Calculations on ordered Ge0.25Si0.75 [P3m1] with PET-OMat-S (machine-learned potential) yield a mean atomic volume of 21.1 A^3/atom. With PET-OMAD-S (machine-learned potential), we obtain for Sn3TiS5Se3 [P3m1] (remark: doubtful: it includes the strain energy of another functional's geometry) a formation energy of -0.57 eV/atom. Calculations on ordered Ba0.5Sr0.5TiO3 [I4mm] ((001) in-plane biaxial strain of +2.4%, no out-of-plane cell relaxation) with r²SCAN yield a theoretical direct band gap of 2.153 eV. Measurements on Ba0.5Sr0.5TiO3 (alloy, Pm-3m) find a smallest direct gap of 3.96 eV (film, optical transmittance). With PET-MAD-S 1.6 (machine-learned potential), we obtain for orthorhombic tridymite (silica) [C2221] ((001) biaxial strain, ε = -1%) a mean atomic volume of 14.5 A^3/atom. As measured, unstrained SiO2 (C2221) has a volume of 15.08 Å³/atom (diffraction). Calculations on Ni2GeSi [Pmc21] (-1% biaxial strain in the (100) plane) with GGA-PBE yield a DOS within ~0.2 eV of EF of 0.288 states/eV per atom, a strain-induced change in total energy of 1.104 meV per atom and an average in-plane normal stress (+ tensile, − compressive) of -1.607 GPa. With PET-OMAD-S+D3(BJ) (machine-learned potential), we obtain for WS2 [P63/mmc] (+1.5% biaxial strain in the (0001) plane) a strain-induced change in total energy of 7.305 meV per atom and an average in-plane normal stress (+ tensile, − compressive) of 4.601 GPa. With GGA-PBE, we obtain for orthorhombic CrVO4 [Cmcm] (-1.5% uniaxial strain along [001], other dimensions held) (remark: doubtful) a harmonic average of the effective mass of holes over crystal directions of 1.865 m0. With DFT-LDA, we obtain for ordered Hf0.5Zr0.5S2 [P-3m1] (-0.8% uniaxial strain parallel to [1-100]) a harmonic average of the effective mass of holes over crystal directions of 0.603 m0.